DFT results

Formula; Space group; System; Functional; Remark; Result; expt.
AgSnSiAs₃; P1, triclinic; -; LDA; -; E_f 0.03 eV per atom; -
CuO (copper(II) oxide); P4₂/mmc, tetragonal; -; rMS-RPBEl; -; DOS near EF (about ±0.4 eV) 0.562 states/eV per atom; -
RhPd₈; I4/mmm, tetragonal; neutral H interstitial, supercell of 27 atoms, under rhodium-rich conditions; PBEsol; -; ΔEf -0.22 eV; -
RhNbO₄; I4₁md, tetragonal; -; HSE06; -; calculated Eg 2.54 eV; -
L12 Fe₃Ge; -; -; LDA; -; "DOS near EF (about ±0.4 eV) 1.050 states/eV per atom; maximum local spin moment 2.153 μ_B"; ordered moment 2.2 μB (for Fe, magnetization and Mossbauer spectroscopy)
millerite (nickel monosulfide); R3m, rhombohedral; (112̄0)-oriented surface, thickness t = 14.1 Å; r2SCAN; -; calculated Eg 0.00 eV; bulk NiS (hexagonal NiAs-type, low-temperature phase, P63/mmc): band gap 0.15 eV (single crystal, optical reflectivity)
MoIr₆Rh; P6̄m2, hexagonal; neutral Ir vacancy (site 2 of 2), 24-atom simulation cell, with respect to the elemental phases; PBEsol; -; ΔEf 2.12 eV; -
Zr₂MoRh; Fm3̄m, cubic; (110)-oriented surface, thickness t = 9.2 Å; HSE06; doubtful: it includes the strain energy of another functional's geometry; surface formation energy 2.30 J m⁻²; -
Cr2Pd5Pt; I4/mmm; -; LDA; not the ground state; magnetization M 0.61 μB per atom; -
ZrTaIr₆; P4/mmm, tetragonal; neutral Ir vacancy (site 1 of 2), supercell of 32 atoms; vdW-DF-C09; -; DOS near EF (about ±0.4 eV) 0.649 states/eV per atom; -
Sn₂AsTe; P3̄m1, trigonal; neutral Sn vacancy (next to 6 As), supercell of 36 atoms; HSE06; -; DOS near EF (about ±0.4 eV) 0.387 states/eV per atom; -
MnAl (manganese aluminum); Pm3̄m, cubic; (110)-oriented surface, thickness t = 10.3 Å; mBEEF; -; "DOS near EF (about ±0.2 eV) 0.532 states/eV per atom; spin polarization near EF -37.02 %; maximum local spin moment 3.850 μ_B"; -
RuPdGa₂; Fm3̄m, cubic; (110)-oriented surface, thickness t = 10.7 Å; HSEsol; -; vacuum work function 4.91 eV; -
W₄C₃Si; P6₃/mmc, hexagonal; N at the C position (site 1 of 2), 16.7% N doping; r2SCAN; -; DOS near EF (about ±0.4 eV) 0.513 states/eV per atom; -
Hf₄Zr₂S₃; P1̄, triclinic; -; r2SCAN; -; "transverse acoustic velocity vT in polycrystalline form 2.595 km/s; θD from the mean sound velocity 319.8 K"; -
Sc₈Bi₃SbS₄; Fmm2, orthorhombic; -; r2SCAN; -; E_f -1.44 eV per atom; -
Ca3Al3Si2NbO14; P321; Co substituting for Al, 1 in 6; r2SCAN; -; "calculated widest band gap in the vicinity of the Fermi level 1.251 eV; calculated E_LUMO − E_HOMO 1.251 eV"; -
CaCoSi; P4/nmm, tetragonal; Au at the Co position, 1 in every 8 substituted; WC; doubtful: it includes the strain energy of another functional's geometry; ΔE_sub 0.66 eV; -
PdSnSe₃; P2₁/m, monoclinic; -; r²SCAN+D3(BJ)-ATM; -; cell volume per atom 23.2 Å^3/atom; -
hexagonal barium titanium oxide; -; Hf at the Ti position (site 1 of 2), 1 in every 6 substituted; r2SCAN; -; "a-axis length 5.771 angstrom; c lattice constant 14.10 angstrom; average distance from the dopant site to its 6 nearest neighbors 2.077 angstrom; volume change per atom 2.599 %"; -
HfTiNi2Cu2Ga2; P-4m2; neutral Ga-on-Ti antisite, 32-atom cell; r²SCAN+SOC; -; DOS near EF (about ±0.4 eV) 0.436 states/eV per atom; -
ScZr₂Rh₄Zn; R3̄m, rhombohedral; Hg at the Zn position, 1 in every 4 substituted; r²SCAN+rVV10+SOC; -; DOS near EF (about ±0.4 eV) 0.535 states/eV per atom; -
Y2AlCo3; R-3m; -; MACE-MPA-0 (machine-learned potential); -; cell volume per atom 16.2 Å^3/atom; -
CaPd₄P₂; P4₂/mnm, tetragonal; Sc at the Ca position, 1 in every 4 substituted; r²SCAN+SOC; -; ΔE_sub 0.14 eV; -